First-principles data

Crystal & Space group & Case & Method & Remark & Result & experimental value \\
\hline
double perovskite Ba$_{2}$NiMoO$_{6}$ & No. 225 & - & PBE & not the ground state & net magnetic moment μ 0.20 μB per atom & - \\
TaRuCo$_{2}$ & No. 123 & - & r2SCAN+rVV10 & - & volume 12.6 Å^3/atom & - \\
ZrHfTe2Se2 & - & atomically thin sheet, under an in-plane biaxial strain of +0.8% & r2SCAN & - & VBM depth below vacuum 4.92 eV & - \\
ordered PbS0.25Se0.25Te0.5 & Pm, monoclinic & - & r2SCAN+rVV10 & - & cell parameter a 6.370 Å; length of lattice vector b 4.425 Å; c-axis length 8.863 Å; mass density 7.943 g/cc; average distance from each atom to its closest neighbor 2.993 Å; angle between the a and c axes of the conventional cell 90.18 degrees & - \\
GaAlNP & P3m1 & -1% biaxial strain in the (0001) plane & PBE & - & ΔE vs. the undeformed cell 2.430 meV/atom; average of the two in-plane principal stresses (tension taken as positive) -2.425 GPa & - \\
CdZnO$_{2}$ & No. 115 & - & PBE & - & volume 14.5 Å^3/atom & - \\
cubic CsO$_{4}$Cl & - & (001)-plane biaxial strain: +1.6% & PW91 & - & frequency of the lowest Γ-point optical mode (negative values denote imaginary frequencies) 18.78 cm-1 & - \\
MgZnO$_{2}$ & No. 166 & uniaxially strained by -2.25% along [0001] & HSE06@PBE & - & calculated smallest direct gap 4.930 eV & MgZnO2 (alloy, P63mc): band gap = 4.5 eV (film) \\
fluorite-type nickel disilicide & - & (111)-plane biaxial strain: +1.5% & PBE & - & volume 13.7 Å^3/atom & unstrained NiSi2 (Fm-3m): volume = 13.17 Å³/atom (diffraction) \\
FeCoPdNi & No. 47 & uniaxially strained by -1% along [100] & PBEsol & - & net magnetic moment μ 1.37 μB per atom & unstrained Fe0.25Co0.25Ni0.25Pd0.25 (alloy, Fm-3m): saturation moment per atom = 1.478 μB (magnetization isotherm at 50 K) \\
PdTaNbS6 & - & sheet, +3% biaxial strain in its plane & PBE & - & calculated energy band gap 0.00 eV & - \\
GaB$_{3}$PSb$_{2}$As & No. 6 & - & PET-OMat-S (machine-learned potential) & - & frequency of the lowest Γ-point optical mode (negative values denote imaginary frequencies) 55.52 cm-1 & - \\